1. CoTa₂W in Fm3̄m, #225: mBEEF mean atomic volume 15.3 Å^3/atom
2. ReSSe in P3̄m1, #164: r²SCAN+rVV10 theoretical density 8.804 g/cc, mean nearest-neighbour distance 2.439 Å, unit-cell parameter a 3.120 Å, lattice constant c 13.30 Å, mean Re-site bond distance (CN = 6) 2.476 Å
3. BeBrCl₂Cs in Cc, #9, uniaxial [100] strain of +1.2%: r²SCANh calculated VBM–CBM gap 6.45 eV
4. Ac2SH4 in R-3m: GGA-PBEsol harmonic mean of the directional hole effective masses 0.366 mₑ, Hill-averaged shear modulus G_H 40.31 GPa, Young's modulus E in the Hill approximation 101.5 GPa, single-crystal elastic constant C11 146.6 GPa, single-crystal elastic constant C12 45.79 GPa
5. GeN₄SnZn₂ in I4̄, #82: AK13 harmonic mean of the directional hole effective masses 0.620 mₑ
6. AgAuCl₄Zn in I4̄, #82: r2SCAN meta-GGA theoretical density 4.812 g/cc, mean nearest-neighbour distance 2.364 Å, unit-cell parameter a 5.665 Å, lattice constant c 11.01 Å, average bond length from Ag to its 4 closest atoms 2.596 Å, average bond length from Au to its 4 closest atoms 2.584 Å
7. ZrTe (zirconium monotelluride) in P4/nmm, #129, -2.4% equibiaxial strain in (001): optB88-vdW mean atomic volume 25.9 Å^3/atom [measured: unstrained ZrTe (P-6m2): volume = 23.68 Å³/atom (diffraction)]
8. Al₅As₅GaP in P3m1, #156: r2SCAN meta-GGA ΔE_f -0.61 eV/atom